Simulation summary

PBE0 predicts that lithium iodide (Fm-3m) has a calculated band gap of 6.02 eV. Experiment gives it a band gap of 6.1 eV (rock salt, mostly low-temperature values).
PBE predicts that Zn3In2 (R-3m) (on the lattice of Li3In2) has a calculated band gap of 0.00 eV.
PBEsol gives BaScGeH (P-6m2) a calculated band gap of 0.00 eV.
PW91 predicts that alpha-zirconium (+2.4% uniaxial strain along [11-20], other dimensions held) has a calculated band gap of 0.00 eV. As measured, unstrained Zr (hexagonal, P63/mmc) has a band gap of 0 eV (a metal, no gap).
HSE06 gives zinc-blende AlAs (F-43m) (-2.25% biaxial strain in the (001) plane) a calculated band gap of 2.01 eV. Experimentally, unstrained AlAs (zinc blende, F-43m) has a band gap of 2.1 eV (photoresponse of surface barrier contact).
r²SCAN+SOC gives TiWMoC2 (R3m) a calculated band gap of 0.00 eV.
GW (G0W0 from PBE) gives wurtzite zinc sulphide a calculated band gap of 3.46 eV. In the lab, ZnS (P63mc) shows a band gap of 3.91 eV (2H, 2 K, gap at Gamma).
LDA+SOC gives beta-tin (I41/amd) (at 1.5 GPa) a calculated band gap of 0.00 eV. As measured, Sn (I41/amd) at ambient pressure has a band gap of 0 eV (a metal, no gap).
HSE06@PBE predicts that GaBNP (P3m1) (-3% biaxial strain in the (0001) plane) has a calculated band gap of 1.39 eV.
PBE0@PBE gives rock-salt magnesium selenide (+3.6% shear strain between [110] and [001]) a calculated band gap of 3.19 eV. When unstrained MgSe (zinc blende, F-43m) is measured, the band gap is 4.05 eV (300 K).
PBE0@PBE predicts that ZnTe (F-43m) has a calculated band gap of 2.88 eV. As measured, ZnTe (F-43m) has a band gap of 2.25 eV (cubic, 300 K).
HSE06 gives cubic antiperovskite Ca3NSb (+1.2% uniaxial strain along [001]) a calculated band gap of 1.09 eV.
LDA+SOC predicts that NbW2 (P-3m1) has a calculated band gap of 0.00 eV.
PBEsol gives magnesium antimonide (P-3m1) (remark: doubtful: the gap is so narrow that the bands may be crossed or inverted) a calculated band gap of 0.08 eV. When Mg3Sb2 (P-3m1) is measured, the band gap is 0.82 eV (α, 298 K).
r²SCAN gives Li5Zn2 (R-3m) (on the lattice of Li5Sn2) a calculated band gap of 0.00 eV.
LDA gives Ni3C (P6322) (on the lattice of Ni3N) a calculated band gap of 0.00 eV.